Computed values

ordered BaRh2GaAs0.5P0.5 (Amm2); r²SCAN; formation energy per atom: -0.93 eV per atom
CaNiAsN (P4/nmm); r²SCAN; formation energy per atom: -0.77 eV per atom
Ti3GaN2 (P6_3/mmc); LDA (remark: doubtful: it includes the strain energy of another functional's geometry); formation energy per atom: -1.75 eV per atom
ordered Mg0.8Hg0.2O (I4/m); HSE06; formation energy per atom: -2.15 eV per atom
Ta2Mo3N5 (P-6m2); optPBE-vdW; formation energy per atom: -0.73 eV per atom
ordered PtAs0.5P1.5 (P2_1); PET-OMAD-S (machine-learned potential); formation energy per atom: -0.70 eV per atom
Ta3Mo5 (Im-3m); r²SCAN; formation energy per atom: -0.17 eV per atom
Zr3V3C2N4 (P3m1); HSE06; formation energy per atom: -1.14 eV per atom
AlB2PAs2 (Imm2); r²SCAN; formation energy per atom: -0.22 eV per atom
Zr3Ir2RhAl3 (P-62m); HSE06 (remark: doubtful: it includes the strain energy of another functional's geometry); formation energy per atom: -1.08 eV per atom
Sr2Pd3 (Immm); HSE06; formation energy per atom: -0.72 eV per atom
TiCuGa2 (P4/mmm); r²SCAN; formation energy per atom: -0.40 eV per atom
Ti3Cu4 (I4/mmm); PBEsol; formation energy per atom: -0.14 eV per atom; vs observed: formation enthalpy -68 kJ/mol (calorimetry)
Ba3SiSe4O (R3m); r²SCAN+D3(BJ)-ATM; formation energy per atom: -2.06 eV per atom
ordered Mg1.5Zn0.5SnO4 (R-3m); BLYP (remark: doubtful: it includes the strain energy of another functional's geometry); formation energy per atom: -2.14 eV per atom
YAg2In4 (P4/mmm); LDA; formation energy per atom: -0.28 eV per atom
LaNiAl (P4/nmm); PBEsol; formation energy per atom: -0.46 eV per atom
IrB4 (R-3m); RPA@r²SCAN; formation energy per atom: 0.13 eV per atom
CdAl4As4S (R3m); r²SCAN; formation energy per atom: -0.68 eV per atom
Ta3GaC (Cmcm); PBEsol; formation energy per atom: -0.54 eV per atom
CaIn2SiGe (C2/m); rev-vdW-DF2 (remark: doubtful: it includes the strain energy of another functional's geometry); formation energy per atom: -0.21 eV per atom
CsRbNiO2 (Cmcm); LDA; formation energy per atom: -1.23 eV per atom
MgTiAgIn (P4mm); HSE06; formation energy per atom: -0.08 eV per atom
Sc2Ga (I4/mmm); PBEsol; formation energy per atom: -0.44 eV per atom